DFT results

Crystal, Symmetry, Case, experimental value, Functional, Remark, Result
nickel gallium aluminum oxide NiGaAlO4, #91, -, -, r2SCAN+U+rVV10, -, shear modulus 106 GPa; Young's modulus 276 GPa
scandium oxybromide, #62, -, -, r2SCAN+rVV10, -, energy of formation -3.05 eV/atom
V2OF9, #2, element: O, -, the Bethe-Salpeter equation for an X-ray absorption spectrum (on r2SCAN's bands), -, cross-section at the first peak of the O K edge by the Bethe-Salpeter equation 1.87 Mb
tantalum iron aluminum antimonide Ta2Fe3AlSb, #160, temperature: 300, -, r²SCAN, -, lattice thermal conductivity in its best direction at 300 K by the Boltzmann equation in r2SCAN 14.76 W/(m K); mean lattice thermal conductivity with one isotope of each element at 300 K by the Boltzmann equation in r2SCAN 14.20 W/(m K); share of the heat-carrying phonons' scattering that is by four-phonon collisions at 300 K by the Boltzmann equation in r2SCAN 2.0 %; free path beyond which half of the heat is carried at 300 K by the Boltzmann equation in r2SCAN 91.5 nm; lattice thermal conductivity along a at 300 K by the Boltzmann equation in r2SCAN 14.76 W/(m K); lattice thermal conductivity along b at 300 K by the Boltzmann equation in r2SCAN 14.76 W/(m K)
platinum tin telluride PtSnTe, #29, -, -, r2SCAN+rVV10, -, density 10.59 g/cm³; energy above competing phases -100 meV/atom; cohesive energy 4.61 eV/atom
thallium gallium telluride Tl2Ga4Te9, #83, temperature: 300, -, "Boltzmann equation in PET-MAD, on a structure that the potential relaxed and DFT didn't", -, "mean lattice thermal conductivity at 300 K by the Boltzmann equation in a learned potential 0.37 W/(m K); lattice thermal conductivity in its best direction at 300 K by the Boltzmann equation in a learned potential 0.58 W/(m K); lattice thermal conductivity in its worst direction at 300 K by the Boltzmann equation in a learned potential 0.26 W/(m K); ratio of the best direction's lattice thermal conductivity to the worst's at 300 K by the Boltzmann equation in a learned potential 2.21; mean lattice thermal conductivity with one isotope of each element at 300 K by the Boltzmann equation in a learned potential 0.37 W/(m K); mean width of the phonons, as a share of their frequency, at 300 K by the Boltzmann equation in a learned potential 7.99 %"
BaCdGeS4, #43, -, -, r2SCAN+rVV10, without LO-TO splitting, top optical phonon 417 cm-1
Cs2NaAs3O9, #14, -, -, r²SCAN, -, density 4.03 g/cm³; energy above competing phases 23 meV/atom; cohesive energy 4.08 eV/atom
GeSiB2As4O13, #1, -, -, HSE, -, calculated band gap 5.83 eV
CuNbN2, R-3m, -, optical gap 1.3 eV (optical absorption onset), HSE, -, calculated band gap 1.16 eV
cadmium indium tin phosphide CdIn2SnP4, #111, -, -, r2SCAN+rVV10, -, net moment 0.00 μB/atom
LaYCS, #160, -, -, HSE, -, calculated least direct gap 0.74 eV; density 5.35 g/cm³
ThSnNSeI, #59, "temperature: 600, bands: hse06, carriers: holes, doping: 19", -, "AMSET without the carriers' screening of phonons (r2SCAN's bands fitted to HSE06's, with spin-orbit coupling)", -, Seebeck coefficient with 10¹⁹ holes per cm³ at 600 K by AMSET 305 μV/K; peak power factor with holes at 600 K by AMSET 9.4 μW/(cm K²); peak power factor with holes at 600 K by AMSET along the best axis 14.6 μW/(cm K²); ratio of the best axis's peak power factor with holes at 600 K by AMSET to the worst axis's at that doping 1000; peak figure of merit with holes at 600 K for an assumed lattice 0.45
tantalum ruthenium copper germanide Ta2Ru4CuGe, #123, element: Ge, -, "r2SCAN, harmonic", -, root-mean-square displacement of Ge along one axis at 298 K by r2SCAN 0.065 Å
beta-strontium orthosilicate, #14, -, -, HSE, -, calculated least direct gap 6.37 eV; calculated band gap with spin-orbit coupling 6.34 eV
MoSBr, #216, "temperature: 900, bands: hse06, carriers: electrons, doping: 19", -, "strained cells' levels (r2SCAN, without spin-orbit coupling)", -, electrons' deformation potential 2.5 eV